{"formula": "Nb4MoN5 (niobium molybdenum nitride)", "sg": "R-3m", "case": "at a pressure of 10 GPa", "xc": "DFT (PBEsol)", "lattice constant a [Å]": 3.069, "lattice constant c [Å]": 37.12, "density [g/cm³]": 8.844, "mean distance to the nearest neighbour [Å]": 2.155, "shortest distance from N to its first shell of neighbours [Å]": 2.143, "longest distance from N to its first shell of neighbours [Å]": 2.179}
{"formula": "RhCu intermetallic", "sg": "Cmmm", "case": "at a pressure of 6 GPa", "xc": "DFT (r2SCAN)", "lattice constant a [Å]": 2.672, "lattice constant b [Å]": 4.421, "lattice constant c [Å]": 4.298, "density [g/cm³]": 10.89, "mean distance to the nearest neighbour [Å]": 2.530, "shortest distance from Cu to its first shell of neighbours [Å]": 2.530}
{"formula": "Sb2S2Te", "sg": "I41md", "xc": "r2SCAN+D3(BJ)", "lattice constant a [Å]": 6.752, "lattice constant c [Å]": 14.06, "density [g/cm³]": 4.509, "mean distance to the nearest neighbour [Å]": 2.558}
{"formula": "AgFeF4 (silver iron fluoride)", "sg": "Cmmm", "xc": "DFT (PBEsol)", "lattice constant a [Å]": 7.307, "lattice constant b [Å]": 7.402, "lattice constant c [Å]": 3.126, "density [g/cm³]": 4.709, "mean distance to the nearest neighbour [Å]": 2.008, "shortest distance from Fe to its first shell of neighbours [Å]": 1.887}
{"formula": "skutterudite CeOs4P12", "xc": "DFT-LDA", "lattice constant a [Å]": 8.008, "density [g/cm³]": 8.230, "mean distance to the nearest neighbour [Å]": 2.357, "experiment": "a = 8.063 Å (X-ray diffraction)"}
{"formula": "ScVSn2 intermetallic", "sg": "Pmn21", "case": "AFM stacking of FM (001) layers", "xc": "DFT (PBEsol)", "lattice constant a [Å]": 4.312, "lattice constant b [Å]": 6.999, "lattice constant c [Å]": 5.453, "density [g/cm³]": 6.726, "mean distance to the nearest neighbour [Å]": 2.764}
{"formula": "Co5Zn3Ge2 (cobalt zinc germanide)", "sg": "Cmcm", "xc": "DFT (PBE)", "lattice constant a [Å]": 3.888, "lattice constant b [Å]": 11.86, "lattice constant c [Å]": 11.42}
{"formula": "MgSnSTe", "sg": "P4/mmm", "case": "at a pressure of 2 GPa", "xc": "DFT (PBE)", "lattice constant a [Å]": 4.087, "lattice constant c [Å]": 6.015, "density [g/cm³]": 5.003, "mean distance to the nearest neighbour [Å]": 2.890, "shortest distance from Mg to its first shell of neighbours [Å]": 2.890, "longest distance from Mg to its first shell of neighbours [Å]": 3.007}
{"formula": "W2MoReS8", "sg": "P3m1", "case": "+0.8% biaxial strain in the (11-20) plane", "xc": "PBE+D3(BJ)", "lattice constant a [Å]": 3.166, "lattice constant c [Å]": 24.24, "density [g/cm³]": 7.188, "mean distance to the nearest neighbour [Å]": 2.403, "shortest distance from Re to its first shell of neighbours [Å]": 2.392, "longest distance from Re to its first shell of neighbours [Å]": 2.400}
{"formula": "Pb2ZrTiO6 (PZT 50/50)", "sg": "P4mm", "xc": "DFT (PBE)", "lattice constant a [Å]": 4.002, "lattice constant c [Å]": 8.910, "density [g/cm³]": 7.557, "mean distance to the nearest neighbour [Å]": 2.068}
{"formula": "Sn2GeSiO8", "sg": "I-4", "case": "(110)-plane biaxial strain: +0.8%", "xc": "DFT (PBEsol)", "lattice constant a [Å]": 4.758, "lattice constant c [Å]": 10.78, "density [g/cm³]": 6.343, "mean distance to the nearest neighbour [Å]": 1.786, "shortest distance from Sn to its first shell of neighbours [Å]": 2.058, "longest distance from Sn to its first shell of neighbours [Å]": 2.284}
{"formula": "ZrN2", "sg": "Fm-3m", "case": "at 6 GPa", "xc": "DFT (PBEsol)", "lattice constant a [Å]": 5.128, "density [g/cm³]": 5.873, "mean distance to the nearest neighbour [Å]": 2.221, "mean distance from the Zr site to its 8 nearest neighbours [Å]": 2.221}